MgCdGe2As4 [C2], C2 ordered phase; optB88-vdW (remark: doubtful: it includes the strain energy of another functional's geometry); formation energy per atom -0.16 eV per atom
corundum-type Mg4Ta2O9; HSE; average volume per atom 10.8 Å^3/atom [measured: volume 10.82 Å³/atom (diffraction)]
C12H14Cl2N2O8 [P-1]; SevenNet-l3i5+D3(BJ) (machine-learned potential); average volume per atom 9.3 Å^3/atom [measured: volume 10.17 Å³/atom (120 K, diffraction)]
X2-scandium monosilicate, -0.75% biaxial strain parallel to (001); r²SCAN; longest O bond length in the first coordination shell 2.318 angstrom; (001) out-of-plane strain 0.846 %
Au4SnSb [P4mm]; LDA; density of electronic states g(E) within roughly 0.2 eV on either side of the Fermi level 0.292 states/eV per atom
C11H24Cl6Al2Te2 [P-1]; r²SCAN+rVV10 (remark: doubtful: it includes the strain energy of another functional's geometry); formation energy per atom -0.45 eV per atom
AlMn [P4/mmm]; GGA-PBEsol (remark: not the ground state); formation energy per atom -0.12 eV per atom [measured: AlMn (phase not stated): formation enthalpy -43.4 kJ/mol]
CsScMnBr6 [P312]; PET-OMat-S (machine-learned potential); elastic stiffness coefficient c44 4.43 GPa; Poisson's ratio (Voigt–Reuss–Hill average) 0.313; longitudinal sound velocity vl (polycrystalline) 2.417 km/s; transverse wave speed cT in a polycrystalline solid 1.261 km/s; elastic Debye temperature θD 124.1 K
Sc3IrZn2 [I4/mmm], +2% biaxial strain in the (001) plane; PET-OMat-S (machine-learned potential); average volume per atom 18.3 Å^3/atom
Lu6TeO12 [R-3], in the unit cell of Bi6TeO12; r²SCAN; CBM effective mass 0.51 m₀
BeZn5Se2Te4 [P3m1]; GW (G0W0@r²SCAN); calculated electronic band gap 1.99 eV
NbHf2TaSi4 [Pmmm]; r²SCAN+rVV10; density of electronic states g(E) within roughly 0.2 eV on either side of the Fermi level 0.419 states/eV per atom
YAu4Cu2 [I4/mmm]; PET-OMAD-S (machine-learned potential); polycrystalline shear modulus in the Voigt-Reuss-Hill approximation 23.77 GPa; polycrystalline Young's modulus (Hill) 67.30 GPa; elastic stiffness coefficient c11 159.8 GPa; elastic stiffness coefficient c12 138.3 GPa; elastic stiffness coefficient c13 91.16 GPa; elastic stiffness coefficient c33 235.9 GPa
IrSbTe [P2_1/c]; vdW-DF2 (remark: doubtful: it includes the strain energy of another functional's geometry); formation energy per atom -0.02 eV per atom
Zr3Ti2Si3 [Cmcm], +1% biaxial strain parallel to (100); r²SCAN; longest Zr bond length in the first coordination shell 3.101 angstrom
Mo3Mg [Pm-3n], in the unit cell of Mo3Zn; LDA; density of electronic states g(E) within roughly 0.2 eV on either side of the Fermi level 0.778 states/eV per atom